Computed values

Nb3Mo3Co7 in R3m, +2% uniaxial strain along [0001] by PBEsol → density of states within about 0.4 eV of the Fermi level 1.192 states/eV per atom
OSr in Fm-3m, lattice parameters set to BaO values by PBE+D3 → bulk modulus 26 GPa [observed: unstrained OSr (NaCl type, Fm-3m): bulk modulus = 91 GPa (mean cation polyhedral modulus, equals crystal's by symmetry)]
AlInN2 in Pna2_1 by optB88-vdW (remark: doubtful: it includes the strain energy of another functional's geometry) → energy relative to the P-6m2 structure -397.6 meV/atom
Pd2Si in P6_3/mmc by vdW-DF-cx → density of states within about 0.2 eV of the Fermi level 0.458 states/eV per atom
MoN2W in P-3m1, -2% isotropic strain within the (0001) plane by PBEsol → strain normal to the (0001) plane 1.247 %
wurtzite TeZn, -0.5% isotropic strain within the (0001) plane by Stillinger-Weber (force field) → volume 28 Å³ per atom [observed: unstrained TeZn (P63mc): volume = 27.59 Å³/atom (diffraction)]
CoEu4In in F-43m by PBE+U → net magnetic moment 4.8 μB per atom
PtTe2, 2D sheet, strained +4% along both in-plane axes by revPBE → computed band gap 0.6 eV
Al2NiRh in P4/mmm by PBEsol → elastic constant C13 161.2 GPa, elastic constant C33 246.9 GPa, elastic constant C44 123.1 GPa, Poisson's ratio (Hill average) 0.304, longitudinal speed of sound in a polycrystal 6.526 km/s, transverse speed of sound in a polycrystal 3.462 km/s
CPb4Si3 in P3m1 by SevenNet-l3i5 (machine-learned potential) → volume 29 Å³ per atom
WCl6 in Im-3m by HSE06@PBE → computed band gap 3.2 eV
TaNb2N3 in Cm, -0.75% uniaxial strain along [010] by PBEsol → longest distance from Ta to its first shell of neighbours 2.218 Å, mean transverse strain 0.171 %
LuNiAs in Cmcm by PBE → formation energy -1.0 eV per atom
MoO12W3 in P4/mmm, under uniaxial strain of -1% in the [100] direction by LDA (remark: doubtful: the gap is so narrow that the bands may be crossed or inverted) → computed band gap 0.0 eV
AsCaISr in Pmm2, +0.5% isotropic strain within the (001) plane by LAK → mean electron effective mass 0.32 electron masses
NaBr2F in P4/mmm by PW91 (remark: doubtful: the gap is so narrow that the bands may be inverted) → hole mass (harmonic mean over directions) 1.036 m_e
S3TeW2 in P-6m2, P3m1 ordered phase, 15% dissimilar pairs by PET-MAD-S 1.6+D3(BJ) (machine-learned potential) → volume 19 Å³ per atom
Li2PdO2 in C2/c by r2SCAN (remark: doubtful: it includes the strain energy of another functional's geometry) → energy relative to the Immm order 340.1 meV/atom
S8Sn2TiZr, 2D sheet by PBE → lattice constant a 7.231 Å, lattice constant b 12.76 Å, mean distance to the nearest neighbour 2.511 Å, height between the outermost atoms 2.974 Å, shortest distance from S to its first shell of neighbours 2.457 Å, longest distance from S to its first shell of neighbours 2.637 Å
O8SiSn3 in R-3 by vdW-DF-cx → computed band gap 0.8 eV
B3Pt4 in C2/c by PBEsol → density 16.18 g/cm³, mean distance to the nearest neighbour 2.099 Å, lattice constant a 6.877 Å, lattice constant b 5.331 Å, lattice constant c 9.271 Å, β of the conventional cell 101.1 °
HgMg2SeTe2 in I-4m2 by PET-OMat-S (machine-learned potential) → elastic constant C44 20.10 GPa, Poisson's ratio (Hill average) 0.331, longitudinal speed of sound in a polycrystal 3.350 km/s, transverse speed of sound in a polycrystal 1.683 km/s, elastic Debye temperature 176.1 K
CaH4Pb in P-6m2 by PBE+D3(BJ) → computed band gap 0.0 eV
CSSc2 in R3m, lattice parameters set to Ga2CS values by LDA (remark: doubtful) → lowest optical phonon at the zone centre (negative if imaginary) -110.7 cm⁻¹
CsCl-type InSe in Pm-3m by PBE → mean Fermi velocity 7.375 10⁵ m/s, energy relative to the I4/mcm structure 259.6 meV/atom
Ti3Pd3GeSi2 in P-62m, -1.2% biaxial strain in the (0001) plane by PET-OMat-S (machine-learned potential) → energy relative to the unstrained cell 2.488 meV/atom, mean in-plane stress, positive in tension -2.343 GPa
HfO6Pb2Ti in P4mm by PBE (remark: without LO-TO splitting) → highest zone-center phonon frequency 747 cm⁻¹
Ni4Si4Ta5 in I4/m by PBE → largest spin moment on one atom 0.000 μB
CO2Sn2 in I-4m2 by PBE+D3(BJ) (remark: doubtful: the cell is unstable against strain in DFT) → elastic constant C11 218.1 GPa, elastic constant C12 55.30 GPa, elastic constant C13 46.08 GPa, elastic constant C33 98.15 GPa, elastic constant C44 -46.15 GPa
Ba3ZrTi2O9 in Cmm2, at 2.5 GPa by PBEsol → lattice constant a 5.674 Å, lattice constant b 17.03 Å, lattice constant c 4.122 Å, density 6.195 g/cm³, mean distance to the nearest neighbour 2.105 Å, shortest distance from Ba to its first shell of neighbours 2.761 Å
LuNi2Si2 in I4/mmm, -3% isotropic strain within the (001) plane by PET-MAD-S 1.6 (machine-learned potential) → volume 14 Å³ per atom
KGeI3 in R3m, on the lattice of TlGeI3 by r2SCAN → mean distance to the nearest neighbour 2.938 Å, mean distance from the K site to its 3 nearest neighbours 3.714 Å